Calculated properties

GaTiB (space group #187)
functional: DFT (LDA)
average volume per atom: 11.7 Å³/atom

PtSn2S3Se3 (space group #8), +2% biaxial strain in the (001) plane
functional: rVV10
average volume per atom: 23.9 Å³/atom

InLi2Cl3 (space group #71)
functional: rMS-RPBEl
average volume per atom: 24.0 Å³/atom

MoSi2-type Ti2Pd (space group I4/mmm), -3% biaxial strain in the (100) plane
functional: DFT-r2SCAN
average volume per atom: 15.4 Å³/atom
experimental value: unstrained Ti2Pd (I4/mmm): volume = 16.00 Å³/atom (diffraction)